Simulation summary

MgTiCu4 [F-43m] (on the lattice of MgHfCu4) was studied in SCAN, where its mean density of states in a window of roughly ±0.2 eV centred on EF equals 0.513 states/eV per atom. Within PBEsol, BaMg2Ge2 [I4/mmm, no. 139] is found to have a formation energy per atom of -0.5 eV atom⁻¹. Within HSE06, SnTiGe2Te2 [P4mm, no. 99] (remark: without LO-TO splitting) is found to have a maximum zone-center phonon frequency (no LO-TO splitting) of 228 1/cm. Be2Sn2PAs3 [C2, no. 5] was studied in rMS-RPBEl, where its formation energy per atom equals -0.2 eV atom⁻¹. Within RPA@r²SCAN, PtTe [R3m, no. 160] is found to have a formation energy per atom of -0.2 eV atom⁻¹. Within PET-MAD-S 1.6 (machine-learned potential), Ge4Sn2S4TeSe [Cm] (remark: doubtful: it relaxed to a cell whose proportions differ from the given one's by over 8%; without LO-TO splitting) is found to have a maximum zone-center phonon frequency (no LO-TO splitting) of 269 1/cm. Within PBEsol+SOC, FeIr2Rh [I-4m2, no. 119] (under an applied pressure of 6 GPa) is found to have a magnetization M of 0.7 Bohr magnetons per atom. As measured, unstrained AlP (F-43m) has a smallest direct gap of 3.62 eV (experimental value from Madelung's handbook). cubic AlP (uniaxial [111] strain of +3.6%) was studied in r²SCAN+D3(BJ)-ATM, where its calculated Eg (direct) equals 3.460 eV. Sn2PbSi [P-6m2, no. 187] (uniaxial [0001] strain of -3%) was studied in r²SCAN (remark: without LO-TO splitting), where its maximum zone-center phonon frequency (no LO-TO splitting) equals 421 1/cm. Within r²SCAN+D3(BJ), BaO4 [P2/m] (on the lattice of CaO4) is found to have a mean density of states in a window of roughly ±0.2 eV centred on EF of 0.845 states/eV per atom. Cd4Hg2S4TeSe [P1, no. 1] (ε_biax = +4.5% in the (001) plane) was studied in PBEsol, where its cell volume per atom equals 28 Å³ per atom. Measurements on Mg2GeO4 (spinel, Fd-3m) find an optical gap of 5.1 eV (film, spectroscopic ellipsometry). Within GW (G0W0 from HSE06), Mg2GeO4 [Fd-3m, no. 227] (uniaxial [001] strain of +1.5%) is found to have a calculated Eg (direct) of 6.620 eV. Ca3CdO4 [Pmmm, no. 47] (ε_biax = -1% in the (001) plane) was studied in PBEsol, where its static relative permittivity equals 16. BiSb3Se2Te4 [R3m, no. 160] was studied in MN15, where its calculated Eg (direct) equals 1.290 eV. Within r²SCAN+rVV10, VCrW [I4mm] is found to have a mean density of states in a window of roughly ±0.2 eV centred on EF of 0.454 states/eV per atom and a Fermi-surface average of vF of 6.135 10⁵ m/s. Within AM05, CsPbInCl6 [P312, no. 149] (remark: without LO-TO splitting) is found to have a maximum zone-center phonon frequency (no LO-TO splitting) of 251 1/cm. Within PBEsol, La2AuSi [Amm2] is found to have a bulk elastic modulus of 65 GPa. Cd2SiGeP4 [I-4] was studied in PET-OMAD-S (machine-learned potential), where its G_Hill equals 35.58 GPa, its Young's modulus (Voigt–Reuss–Hill average) equals 92.37 GPa, its highest phonon frequency at q = 0 for the cell used in the calculation equals 454.3 1/cm, its mixing enthalpy with respect to I-42d CdGeP2 and I-42d CdSiP2 equals 0.581 meV atom⁻¹, its Poisson's ratio from the Hill-averaged bulk and shear moduli equals 0.298 and its longitudinal acoustic velocity (polycrystalline average) equals 5.341 km s⁻¹. Within PBEsol, vacancy-ordered double perovskite Rb2TiCl6 [Fm-3m, no. 225] is found to have a bulk elastic modulus of 14 GPa. Within HSE06, BaSn2F6 [Immm, no. 71] is found to have a calculated Eg (direct) of 4.908 eV. Within HISS, MoNb4N5 [P-6m2, no. 187] is found to have a mean density of states in a window of roughly ±0.2 eV centred on EF of 0.156 states/eV per atom. Within PBEsol, LiCaScF6 [P3, no. 143] is found to have a theoretical density of 3.627 g/cm3, an average nearest-neighbor distance ⟨dNN⟩ of 2.139 Å, a cell length a of 5.621 Å, a cell length c of 3.446 Å and a ⟨dNN⟩ (Li site, 6-fold coordination) of 2.137 Å. Within PET-OMAD-S (machine-learned potential), Rb4ZnSb2 [R-3m, no. 166] (remark: without LO-TO splitting) is found to have a maximum zone-center phonon frequency (no LO-TO splitting) of 279 1/cm. InAlBSb3 [P3m1] was studied in LDA, where its calculated E_gap equals 0.0 eV. Within r²SCAN+D3(BJ), HfZrTiTe6 [P312, no. 149] is found to have a theoretical density of 6.770 g/cm3, an average nearest-neighbor distance ⟨dNN⟩ of 2.817 Å, a cell length a of 6.783 Å, a cell length c of 6.668 Å and a ⟨dNN⟩ (Te site, 3-fold coordination) of 2.850 Å. Within PBEsol, HfRuIrAl [F-43m, no. 216] (ε = +2% along [111], all other strain components zero) is found to have a strain energy per atom of 6.650 meV atom⁻¹ and a stress along the uniaxial loading direction (positive for tension) of 7.180 GPa. TeSeO4 [C2221, no. 20] was studied in MS-B86bl (remark: doubtful: the cell and its end members may not have kept one structure), where its mixing enthalpy with respect to P41212 TeO2 and P41212 SeO2 equals 16.30 meV atom⁻¹. Within mBEEF, Ru2NiAl3 [P4/mmm] is found to have a mean density of states in a window of roughly ±0.2 eV centred on EF of 0.486 states/eV per atom. HfZr3Ge4 [Cm] was studied in LAK, where its mean density of states in a window of roughly ±0.4 eV centred on EF equals 0.346 states/eV per atom. Cu2GaAlSe2S2 [P1, no. 1] was studied in rMS-RPBEl, where its mixing enthalpy with respect to I-4 Cu2GaAlSe4 and I-4 Cu2GaAlS4 equals 5.629 meV atom⁻¹. Within r²SCAN, CdB2O4 [Cccm, no. 66] (uniaxial [100] strain of +1.6%) (remark: without LO-TO splitting) is found to have a maximum zone-center phonon frequency (no LO-TO splitting) of 1201 1/cm. Within LDA, BaPdO3 [Pm-3m, no. 221] is found to have a mean density of states in a window of roughly ±0.2 eV centred on EF of 1.040 states/eV per atom and an energy per atom referenced to the P63mc structure of 125.5 meV atom⁻¹.